Simulation summary

compound & space group & system & theory & result & experimental value \\
\hline
Ir2S3 & Pbcn & - & BEEF-vdW & formation energy -0.3 eV per atom & formation enthalpy = -56 kcal/mol (298 K) \\
δ-AuSn & P63/mmc & - & revPBE & lattice constant a 4.448 Å; lattice constant c 5.703 Å & a = 4.31, c = 5.51 Å (NiAs type) \\
AgBiP2Se6 & R-3 & - & SCAN & calculated band gap 1.6 eV & band gap = 1.6 eV (an indirect gap, at 20 K, by optical transmission, on a thin flake) \\
BaHgSe$_2$ & Pmc2$_1$, No. 26 & - & r2SCAN+D3 & calculated band gap 1.2 eV & band gap = 1.56 eV (optical diffuse reflectance spectroscopy) \\
KH$_3$Se$_2$O$_6$ & Pbcn, No. 60 & on the r2SCAN+rVV10 structure & PBEsol-1/2 & calculated least direct gap 5.74 eV & optical gap = 4.88 eV (single crystal, 293 K, optical absorption edge) \\
LiZnN & F-43m, No. 216 & on the r2SCAN structure & mBJ & calculated least direct gap 1.83 eV & band gap = 1.98 eV (photoacoustic spectroscopy) \\
monoclinic Ag$_2$Te & - & - & RPBE & volume 25 Å³ per atom & volume = 22.61 Å³/atom (diffraction) \\
cubic BAs & F-43m & - & HSE & calculated band gap 1.8 eV & band gap = 1.8 eV (approximate value) \\